erniggliite (Tl2As2SnS6)
functional: PW91
mean atomic volume: 26.8 Å3/atom
measured: volume 25.17 Å³/atom (diffraction)

Mo4 S1 Se1 Te6 (Pm), +0.5% uniaxial strain along [010]
functional: r2SCAN+D3(BJ)
maximum first-shell Mo–neighbour separation r_max: 2.724 Å
mean transverse normal strain: -0.099 %

Hf2 N6 Nb1 Ti3 (Cm)
functional: PBE
remark: doubtful: it includes the strain energy of another functional's geometry
formation energy per atom: -1.83 eV atom⁻¹

Mg1 O2 Zn1 (P-4m2)
functional: PBEsol
low-frequency dielectric constant: 7.5

cooperite (PtS), +1.5% biaxial strain in the (001) plane, other dimensions held
functional: PBEsol
remark: without LO-TO splitting
highest phonon wavenumber at q = 0 (without LO–TO splitting): 458 cm⁻¹

S1 Se1 W1 (R3m)
functional: WC
calculated energy band gap: 0.78 eV
measured: S1 Se1 W1 (R3m): optical gap 1.77 eV (film, 1 layer, 295 K, micro-photoluminescence peak)

Al3 Ga1 O6 (Cm)
functional: PBE
mean atomic volume: 10.0 Å3/atom

Ge1 O6 Sn1 Zn2 (R3), +2% biaxial strain in the (0001) plane
functional: PBE
ΔE vs. the undeformed cell: 9.692 meV per atom
average of the two in-plane principal stresses (tension taken as positive): 7.038 GPa

cubic Rb2Te
functional: PBEsol
mean atomic volume: 50.1 Å3/atom

Cd2 Mg1 O4 Zn1 (P3m1), -2.4% biaxial strain in the (10-10) plane
functional: HSE06
calculated Eg^dir: 1.478 eV

La1 O3 Y1 (P3m1)
functional: PET-MAD-S 1.6 (machine-learned potential)
mean atomic volume: 15.0 Å3/atom

B2 AlCo (Pm-3m)
functional: r2SCAN
VRH Poisson's ratio: 0.225
longitudinal acoustic velocity (polycrystalline average): 7.719 km s⁻¹
transverse sound velocity vt of the polycrystalline aggregate: 4.596 km s⁻¹
θD^el: 676.5 K
measured: Debye temperature 630 K (calorimetric, adiabatic low-temperature calorimetry)

Ge7 Ni8 Si1 (Pm)
functional: SevenNet-0 (machine-learned potential)
mean atomic volume: 13.4 Å3/atom

Mg1 O5 Zn4 (I-4m2)
functional: r2SCAN
formation energy per atom: -1.90 eV atom⁻¹

Ir1 Si2 Ti1 (P21/m), +2.25% uniaxial strain along [001]
functional: PBE+SOC
DOS within ~0.2 eV of EF: 0.606 states/eV per atom

Cd2 Mg1 Te3 (P3m1), +2% biaxial strain in the (0001) plane, other dimensions held
functional: PBEsol
mean nearest-neighbour distance: 2.830 Å
minimum first-shell distance around Te: 2.817 Å
maximum first-shell Te–neighbour separation r_max: 2.852 Å

WS2, sheet
functional: HSE06
ionisation energy: 6.21 eV

Mo3 N4 Nb1 (Pm-3m)
functional: SevenNet-l3i5 (machine-learned potential)
remark: without LO-TO splitting
highest phonon wavenumber at q = 0 (without LO–TO splitting): 245 cm⁻¹

Ge5 N8 Si1 (I-4), +1% biaxial strain in the (001) plane, other dimensions held
functional: PBEsol
calculated energy band gap: 1.90 eV

Ba2ZrNbO6 (P4/mmm), -2.4% biaxial strain in the (100) plane
functional: PBEsol
calculated energy band gap: 0.00 eV

tetragonal perovskite PbTiO3
functional: PBEsol
calculated energy band gap: 1.72 eV

V3Ag3B (Fd-3m)
functional: PBE
mean atomic volume: 15.1 Å3/atom

α-Si3N4, -0.75% biaxial strain in the (0001) plane
functional: HSE06@PBE
calculated Eg^dir: 6.342 eV
measured: unstrained Si3N4 (P31c): optical gap 5.6 eV (powder, diffuse reflectance edge)

wurtzite GaAs (P63mc)
functional: PBE+D3(BJ)
mean atomic volume: 23.2 Å3/atom
measured: GaAs (F-43m): volume 22.59 Å³/atom (diffraction)